Computed values

With DFT (LDA), we obtain for the (21-30) surface of 4H-GaAs (space group P63mc) a surface energy γ of 0.80 J m⁻². Experiment gives GaAs (F-43m) a surface energy of 0.87 J/m² ((110) face, fracture energy, fracture experiments).
Calculations on a (100) slab of Pt₆Al₃Ge₂Si (space group P2₁) with DFT (r2SCAN) yield a work function Φ of 4.41 eV.
Calculations on Mg2Sn3Se5S3 (space group P213) with r²SCAN+rVV10 yield a rigidity modulus of 25 GPa and a Young's modulus of 65 GPa.
With r²SCAN+rVV10, we obtain for zinc-blende boron antimonide a volume per atom of 17.9 A^3/atom.
Calculations on a (111) slab of YRu₂B₂ (space group Fddd) (slab: large) with RPBE yield a DFT-RPBE adsorption energy E_ads of H of -0.79 eV, a DFT-RPBE adsorption energy E_ads of N of -0.99 eV and a DFT-RPBE ΔΔE_ads(H − N) of 0.19 eV.
With DFT (r2SCAN), we obtain for the (111) surface of Co2ZnGa4Ge (space group P2) a r2SCAN-calculated energy of nondissociative adsorption of H₂ of -0.65 eV.
With r²SCAN+D4, we obtain for Bi(TeO₃)I (space group P2₁/c) a volume per atom of 21.1 A^3/atom. As measured, Bi(TeO3)I (P4/nmm) has a volume of 19.68 Å³/atom (293 K, diffraction).
With r²SCAN+rVV10, we obtain for La₃Zn₃As₃N₂ (space group P2₁/m) a theoretical density of 6.33 g/cm3, a signed distance to the hull of all other phases (positive above) of 20 meV per atom and an atomization energy per atom of 4.39 eV per atom.